1. Sc2CS [R-3m, No. 166]: PBEsol atomic volume 15 Å^3/atom
2. NiPt2TiZr2Ge3 [Imm2, No. 44]: r²SCAN+rVV10 atomic volume 18 Å^3/atom
3. Cu2O [Pn-3m, No. 224]: rigid-ion Morse (force field) atomic volume 13 Å^3/atom; vs lab value: volume 12.97 Å³/atom (diffraction)
4. RhCaSiN [P4/nmm, No. 129]: r²SCAN+D3(BJ) atomic volume 15 Å^3/atom
5. MoTaC2 [P2, No. 3]: r2SCAN atomic volume 11 Å^3/atom
6. SnHfS4 [Imma, No. 74]: r2SCAN atomic volume 23 Å^3/atom
7. VS2 [R3m, No. 160]: r²SCAN+D3(BJ) atomic volume 17 Å^3/atom
8. Ba4SO3 [P-43m, No. 215]: AM05 atomic volume 29 Å^3/atom
9. Pd4Ni2La2B [I4/mmm, No. 139]: PBEsol atomic volume 16 Å^3/atom
10. ordered PbSe0.5Te0.5 [I41/amd, No. 141]: PET-MAD-S 1.6 (machine-learned potential) atomic volume 33 Å^3/atom
11. MoSrF6 [Fm-3m, No. 225]: PBEsol atomic volume 21 Å^3/atom
12. Fe4Ni [R-3m]: EAM (force field) atomic volume 12 Å^3/atom
13. Sc4SbTeS2 [P2/m, No. 10]: HSE06 atomic volume 21 Å^3/atom
14. Al4AgCu5Co4 [P-1, No. 2]: r2SCAN atomic volume 12 Å^3/atom
15. ZrNi2Sn [P63/mmc]: r2SCAN atomic volume 16 Å^3/atom; vs lab value: ZrNi2Sn (Fm-3m): volume 15.38 Å³/atom (diffraction)
16. Mn2CoCuZn4 [Pmmm]: PBEsol atomic volume 12 Å^3/atom
17. L21 Co2TiGe: r2SCAN atomic volume 12 Å^3/atom
18. CdPd2 [P-1, No. 2]: r2SCAN atomic volume 16 Å^3/atom
19. NiMnSe2 [P-3m1, No. 164]: r2SCAN atomic volume 19 Å^3/atom
20. ordered Hf0.5Zr0.25Ti0.25GeO4 [Pmm2, No. 25]: HSE06 atomic volume 11 Å^3/atom
21. Cu16AgLi [C2/m, No. 12]: PET-MAD-S 1.6 (machine-learned potential) atomic volume 12 Å^3/atom
22. CuRhCoMo [I-4m2, No. 119]: r²SCAN+rVV10 atomic volume 13 Å^3/atom
23. CdBeSe2 [Pna21, No. 33]: PBEsol atomic volume 22 Å^3/atom
24. AuNi5 [Cmmm, No. 65]: HSE06 (remark: doubtful: the cell isn't fully relaxed) atomic volume 12 Å^3/atom